Simulation summary

- orthorhombic LiCrSe2 [Pnnm]: DFT (r2SCAN) energy of formation -1.01 eV/atom
- Tl3FeCl5 [I4/mcm]: r2SCAN+U net moment 0.00 μB/atom
- orthorhombic CsCu2Br3 [Cmcm]: DFT (r2SCAN) volume 29.4 Å³/atom; vs expt.: volume = 29.52 Å³/atom (diffraction)
- triclinic BiHf2NbO8 [P1]: DFT (r2SCAN) energy of formation -3.00 eV/atom
- rhombohedral Li4PrZnSb3 [R3m], element: Li: the filling of voids (a learned potential's choice of filling) Li atoms taken up per formula unit 1
- Sr2MnCd2As2O2 [I4/mmm]: DFT (r2SCAN) largest atomic moment 4.01 μB, magnetisation 0.00 T, lead of parallel spins over the best other order -27 meV per magnetic atom
- hexagonal HfNbSi4 [P6222]: DFT (r2SCAN) volume 15.2 Å³/atom
- cubic TaFe2Ru [F-43m]: DFT (r2SCAN) net moment 1.24 μB/atom